Compound	Space group	System	expt.	Theory	Remark	Result
In2GaAl3N6	Cm	-	-	PET-MAD-S 1.6 (machine-learned potential)	without LO-TO splitting	top optical phonon 751 cm⁻¹
trigonal Hg<sub>2</sub>Mg<sub>2</sub>S<sub>3</sub>Se	P3m1	-	-	r²SCAN	-	energy of formation -0.87 eV per atom
orthorhombic WMo<sub>2</sub>Si<sub>6</sub>	C222	-0.75% biaxial strain in the (010) plane	-	HSEsol	-	computed smallest direct gap 1.088 eV
Y2Ni3Ge3Si2	Ibam	-	-	GGA-PBE	-	lattice constant a 9.734 Å; lattice constant b 11.36 Å; lattice constant c 5.782 Å
orthorhombic ScPb<sub>2</sub>NbO<sub>6</sub>	Pmm2	-	-	mBJ	doubtful	hole mass (harmonic mean over directions) 0.677 m_e
monoclinic NbVO<sub>5</sub>	Cm	+4.5% shear strain between [010] and [100]	-	PBE+U	-	hole mass (harmonic mean over directions) 2.078 m_e; energy relative to the unstrained cell 2.035 meV/atom; shear stress 1.060 GPa
SrCa4Ni17As8	Amm2	-	-	GGA-PBE	-	energy of formation -0.45 eV per atom
monoclinic Sb<sub>4</sub>Se<sub>3</sub>SI<sub>4</sub>	Pm	+2% uniaxial strain along [100]	-	PBE0@PBE	-	computed band gap 2.57 eV
δ′-NbN	P63/mmc	-	-	AM05	doubtful	mean Fermi velocity 4.798 10⁵ m/s
LiBiHfTiO6	F-43m	at 9 GPa	-	GGA-PBEsol	-	volume 11.8 Å³ per atom
monoclinic Sc<sub>4</sub>GaAl<sub>3</sub>N<sub>8</sub>	Pm	-1% uniaxial strain along [100]	-	PET-OMAD-S (machine-learned potential)	-	volume 9.9 Å³ per atom
rock-salt titanium carbide	Fm-3m	-	volume = 10.13 Å³/atom (diffraction)	GGA-PBE	-	volume 10.2 Å³ per atom
trigonal InGa<sub>2</sub>N<sub>3</sub>	P3m1	-	-	GGA-PBE	doubtful: it includes the strain energy of another functional's geometry	energy of formation -0.17 eV per atom
monoclinic SnGe<sub>3</sub>Se<sub>4</sub>	Pm	-0.75% uniaxial strain along [010]	-	HSE06@PBE	-	computed band gap 1.05 eV
Tl5AlBi6	I4/mmm	-	-	PET-OMAD-S (machine-learned potential)	-	shear modulus (Hill average) 10.54 GPa; Young's modulus (Hill average) 29.32 GPa; elastic constant C11 55.89 GPa; elastic constant C12 46.31 GPa; elastic constant C13 38.31 GPa; elastic constant C33 49.38 GPa
cubic Li<sub>2</sub>AuGe	F-43m	+1.6% uniaxial strain along [001]	-	rSCAN	-	computed band gap 0.00 eV
HgAs2O6	P-31m	+1.5% biaxial strain in the (0001) plane	-	PET-OMat-S (machine-learned potential)	-	energy relative to the unstrained cell 5.670 meV/atom; mean in-plane stress, positive in tension 4.939 GPa
rhombohedral KYS<sub>2</sub>	R-3m	-	-	GGA-PBEsol	-	elastic constant C33 77.20 GPa; elastic constant C44 28.79 GPa; Poisson's ratio (Hill average) 0.236; longitudinal speed of sound in a polycrystal 5.231 km/s; transverse speed of sound in a polycrystal 3.074 km/s; elastic Debye temperature 346.7 K
monoclinic WSSe	Pm	-	WSSe (P3m1): optical gap = 1.9 eV (film, 1 layer, 0 K, photoluminescence)	GW (G0W0 from PBE)	-	computed band gap 1.20 eV
rhombohedral YAlN<sub>2</sub>	R-3m	at 12 GPa	-	PET-OMAD-S (machine-learned potential)	-	volume 10.6 Å³ per atom
ZrTaTi2Si4	Pmmm	-	-	PET-OMAD-S (machine-learned potential)	without LO-TO splitting	top optical phonon 392 cm⁻¹
orthorhombic Co<sub>2</sub>RuNi	Cmmm	-	-	GGA-PBEsol	-	volume 11.2 Å³ per atom
rock-salt tin arsenide	-	at 3 GPa	SnAs (rock-salt, Fm-3m) at ambient pressure: a = 5.68 Å	GGA-PBEsol	-	lattice constant a 5.644 Å; density 7.152 g/cm³; mean distance to the nearest neighbour 2.822 Å; shortest distance from Sn to its first shell of neighbours 2.822 Å; longest distance from Sn to its first shell of neighbours 2.822 Å; change in volume -3.685 %
α-chromia	-	-	ordered moment = 2.76 μB (corundum, for Cr)	r²SCAN	-	largest spin moment on one atom 2.795 μB